[PBE] GdLaO2S (No. 156), uniaxially strained by +3% along [11-20]: net spin moment = 1.40 μB/atom
[PBEsol] HFeSe2 (No. 2), at 6 GPa: mean atomic volume = 13.9 Å³ per atom
[PBE] YSc2InN4 (I-4m2): conduction-band effective mass = 0.31 m_e
[rigid-ion Morse (force field)] GeSiO4 (Cmmm), +1% biaxial strain in the (100) plane, other dimensions held: strain energy per atom = 3.882 meV/atom, average in-plane normal stress (+ tensile, − compressive) = 6.853 GPa
[PBE] Ni3PdGe2Si2 (No. 6), (001) plane strained biaxially by +1%: mean atomic volume = 13.8 Å³ per atom
[r2SCAN] wurtzite gallium(III) nitride: computed minimum direct band gap = 2.304 eV; vs experiment: band gap = 3.4 eV (wurtzite, optical)
[GLLB-SC] Li2GeTeO6 (No. 146), (11-20) plane strained biaxially by -1% (remark: doubtful): direction-averaged hole mass m_h (harmonic mean) = 2.278 m_e
[PBEsol] PdFeMn (No. 107), using the MnFeNi cell parameters: DOS near E_F (about ±0.4 eV) = 1.190 states/eV per atom, largest atomic spin magnetic moment = 1.289 μ_B
[HSE06@PBE] Nb2LiRbO6 (No. 155), using the KLiNb2O6 cell parameters: computed minimum direct band gap = 3.730 eV
[PET-OMat-S (machine-learned potential)] simple cubic antimony: G_VRH = 28.39 GPa, Young's modulus E in the Hill approximation = 68.43 GPa, second-order elastic constant C11 = 133.5 GPa, second-order elastic constant C12 = -8.71 GPa, second-order elastic constant C44 = 13.63 GPa, Poisson's ratio ν_H in the Hill approximation = 0.205; vs experiment: Sb (R-3m): Young's modulus = 77.9 GPa (298 K); Sb (trigonal, R-3m): shear modulus = 20 GPa; Sb (α-As type, R-3m): Poisson's ratio = 0.25
[PBE] PdPt2Fe9 (No. 123), (100) plane strained biaxially by +4.5%: c-axis lattice parameter = 11.87 Å, ρ = 10.58 g/cc, mean distance to the closest neighbouring atom = 2.581 Å, d_min(Fe–first shell) = 2.581 Å, longest center-to-vertex distance in the Fe coordination polyhedron = 2.774 Å, (100) out-of-plane strain = -8.000 %
[PBE] BiHfSrKO6 (No. 216) (remark: doubtful): computed minimum direct band gap = 1.289 eV
[PET-MAD-S 1.6 (machine-learned potential)] Ge2ZrSnO6 (No. 107), at 6 GPa: mean atomic volume = 13.1 Å³ per atom
[PBEsol] PdRu5Ge2Si (No. 38): DOS near E_F (about ±0.2 eV) = 0.857 states/eV per atom
[PBE+U] Tl3CoGd5 (No. 193): length of lattice vector a = 9.450 Å, c-axis lattice parameter = 6.480 Å
[PET-OMat-S (machine-learned potential)] Al4NP2As (R3m) (remark: without LO-TO splitting): highest-frequency Γ mode without LO–TO splitting = 667 cm⁻¹
[PBEsol] ordered Cd0.5Zn0.5S (No. 156), (11-20) plane strained biaxially by -3%: lowest zone-center optical phonon frequency (negative if imaginary) = 47.01 cm⁻¹
[MACE-MPA-0+D3(BJ) (machine-learned potential)] PZT 50/50 (No. 25) (remark: without LO-TO splitting): highest-frequency Γ mode without LO–TO splitting = 702 cm⁻¹
[PBE] ordered Ta0.25Nb0.75N (No. 25), uniaxially strained by +3% along [010] (remark: doubtful): conduction-band effective mass = 0.26 m_e
[PBEsol] orthorhombic niobium oxide phosphate, uniaxially strained by -1% along [100] (remark: doubtful): direction-averaged hole mass m_h (harmonic mean) = 1.898 m_e
[GFN1-xTB (tight binding)] ordered Ga1.5Al0.5O3 (No. 8), (010) plane strained biaxially by -2.25%: strain energy per atom = 8.769 meV/atom, average in-plane normal stress (+ tensile, − compressive) = -5.764 GPa
[PBEsol] MnMoO4 (No. 65): DOS near E_F (about ±0.2 eV) = 0.531 states/eV per atom, DOS spin polarization near E_F = -38.51 %, largest atomic spin magnetic moment = 2.369 μ_B
[PBE] GaIn2P3 (No. 156): length of lattice vector a = 4.106 Å, c-axis lattice parameter = 10.08 Å, ρ = 4.425 g/cc, mean distance to the closest neighbouring atom = 2.478 Å, d_min(Ga–first shell) = 2.381 Å, longest center-to-vertex distance in the Ga coordination polyhedron = 2.478 Å
[PBEsol] CaTe (F-43m): ρ = 3.238 g/cc, mean distance to the closest neighbouring atom = 3.034 Å, length of lattice vector a = 7.006 Å, min. NN distance for Ca = 3.034 Å; vs experiment: CaTe (B1, Fm-3m): density = 4.33 g/cm³